Calculated properties

- Ti3IrCo2 (space group P-3m1), +1% uniaxial strain along [1-100]: GGA-PBEsol volume 13.5 Å³/atom
- chalcopyrite zinc silicon phosphide: PET-OMAD-S (machine-learned potential) volume 18.7 Å³/atom
- AgCu3 (space group C2/m, monoclinic), (001)-plane biaxial strain: -1.2%: GGA-PBEsol volume 12.8 Å³/atom
- ordered Sc3Zr0.5Ti0.5 (space group Pmm2, orthorhombic): r²SCAN volume 23.6 Å³/atom
- CoInGe (space group P4/nmm, tetragonal): r²SCAN volume 16.5 Å³/atom
- Sc3CoAg2 (space group Cmmm, orthorhombic), (001)-plane biaxial strain: -1.2%: HISS volume 18.3 Å³/atom
- Ti2PdAgGa4 (space group Amm2, orthorhombic): GGA-PBEsol volume 15.8 Å³/atom
- MnGa4 (space group Im-3m, cubic), (110)-plane biaxial strain: -1%: LDA (remark: not the ground state) volume 16.1 Å³/atom
- NbCo2Ag (space group Fm-3m, cubic): GGA-PBEsol volume 13.2 Å³/atom
- MoPt4 (space group R-3m, rhombohedral): HSE volume 15.1 Å³/atom
- SrPbHf2O6 (space group P4/mmm, tetragonal): r²SCAN volume 13.9 Å³/atom
- copper antimony disulfide (CuSbS2) (space group Pnma, orthorhombic), under an applied pressure of 3 GPa: CHGNet 0.3.0 (machine-learned potential) (remark: doubtful: it relaxed to a cell whose proportions differ from the given one's by over 8%) volume 19.8 Å³/atom [measured: CuSbS2 (Pnma) at ambient pressure: volume 20.69 Å³/atom (diffraction)]